Computed values

## ordered In₀.₂₅Al₀.₇₅P in No. 160
PBE results
calculated band gap: 1.2 eV

## ZrTi3O8 in Cmmm, -0.8% biaxial strain in the (010) plane
PBE results
calculated band gap: 2.0 eV

## LiCd5O3F5 in R3m
PBEsol results
calculated band gap: 0.8 eV

## Br1 Cs1 in No. 221, same cell size and shape as CsCl
HSE06@PBE results
calculated band gap: 5.7 eV
measured: unstrained Br1 Cs1 (Pm-3m): band gap = 7.3 eV

## CuAu-I Al₀.₅Ga₀.₅As, +3% biaxial strain in (110), no Poisson relaxation
GW (G0W0 from LDA) results
calculated band gap: 0.7 eV

## Ag4 Na4 S1 Se2 Te1 in No. 107
RPBE results
calculated band gap: 0.5 eV

## Mo1 Si6 W2 in No. 21, -3.6% equibiaxial strain in (010)
HSEsol results
remark: doubtful: the gap is so narrow that the bands may be crossed or inverted
calculated band gap: 0.1 eV

## FeAs2 in Pnnm
GW (G0W0 from PBEsol) results
calculated band gap: 0.4 eV
measured: band gap = 0.2 eV (marcasite/loellingite type, 300 to 550 K, thermal gap, from slope Eg/2kT, resistivity vs temperature)

## LuGaO3 in P63/mmc
HSE06@PBE results
calculated band gap: 4.0 eV

## Ag1 F6 Ga1 K2 in No. 225
SCAN results
calculated band gap: 2.5 eV

## C5 Ti1 W3 Zr1 in No. 160
r²SCAN results
calculated band gap: 0.0 eV

## Ge1 O8 Si1 Zn4 in No. 82, uniaxially strained by +4.5% along [100]
HSE06@PBE results
calculated band gap: 4.2 eV

## Mo1 S3 Se1 Ta1 in No. 156, +3% equibiaxial strain in (0001)
vdW-DF-cx results
calculated band gap: 0.0 eV

## ordered W₀.₅Mo₀.₅O₃ in No. 4, uniaxially strained by +0.75% along [100]
HSE06@PBE results
remark: doubtful: the cells may differ in a second way, such as a distortion that only some of them made, so their differences needn't come from the stated change
calculated band gap: 3.0 eV

## AlB2N2P in Imm2
PBE results
calculated band gap: 0.0 eV

## Co1 Pd3 in No. 194, same cell size and shape as CoNi₃
LDA results
calculated band gap: 0.0 eV

## O4 Ta1 W1 in No. 113, uniaxially strained by -3% along [100]
r²SCAN results
calculated band gap: 0.0 eV

## C3 In5 N1 in No. 186
PBEsol results
calculated band gap: 0.0 eV

## o-LiMnO₂, +1.5% equibiaxial strain in (010)
HSE06 results
calculated band gap: 2.8 eV

## PbSi5N8 in R-3m, +1.5% biaxial strain in the (0001) plane
HSE06@PBE results
calculated band gap: 2.1 eV

## Si-XII, uniaxially strained by +1% along [0001]
r²SCAN results
calculated band gap: 0.0 eV
measured: unstrained Si (phase not stated): band gap = 1.1 eV (indirect, bulk)

## AuGa3 in Pm-3n, at 5 GPa
r2SCAN+SOC results
calculated band gap: 0.0 eV

## RuMoN2 in P3m1
PBE results
calculated band gap: 0.0 eV

## Ge1 Na2 O3 in No. 36
GLLB-SC results
calculated band gap: 6.5 eV

## SnMoS4 in P-6m2, +1.2% biaxial strain in the (0001) plane
rev-vdW-DF2 results
calculated band gap: 0.0 eV

## Br6 Ge2 Mg1 in No. 164
HSE06 results
calculated band gap: 3.1 eV

## P2 Pd1 in No. 15, +1% equibiaxial strain in (001)
PBE results
calculated band gap: 0.3 eV
measured: unstrained P2 Pd1 (C2/c): band gap = 0.65 eV

## Mg8 S4 Se3 Te1 in No. 156
GLLB-SC results
calculated band gap: 3.1 eV

## AuNiSnBi in P3m1
PBE results
calculated band gap: 0.0 eV

## HfGe4SiN8 in R3m, +1.6% biaxial strain in the (10-10) plane
r²SCAN results
calculated band gap: 2.1 eV

## Cd3 Mn1 Te4 in No. 25, +1.5% equibiaxial strain in (001)
PBEsol results
calculated band gap: 0.8 eV

## CaF2 in Fm-3m, -1% biaxial strain in the (001) plane
HSE06@PBE results
calculated band gap: 9.5 eV
measured: unstrained CaF2 (fluorite, Fm-3m): band gap = 12.2 eV (low temperature)